Simulation summary

formula  symmetry  method  PBEsol-calculated K$_{Reuss}$ at 300 K [GPa]  expt.
BeO  P42/mnm  PBEsol, Reuss's bound at 300 K  194  BeO (P63mc): bulk modulus = 220.1 GPa (adiabatic)
ErCd2Ga2  I4/mmm  PBEsol, Reuss's bound at 300 K  72.6  -
ScB$_2$C$_2$  Pbcn  PBEsol, Reuss's bound at 300 K  174.2  -
Ti$_2$BN  Cmcm  PBEsol, Reuss's bound at 300 K  234  -
CsCl-type TbCd  -  PBEsol, Reuss's bound at 300 K  60.5  -
CsLa$_2$CuTeS$_3$  Cmcm  PBEsol, Reuss's bound at 300 K  38.3  -
CaPd$_2$Si$_2$  I4/mmm  PBEsol, Reuss's bound at 300 K  109  -
LaFe4P12  Im-3  PBEsol, Reuss's bound at 300 K  166.3  bulk modulus = 150 GPa (powder, high-pressure synchrotron XRD)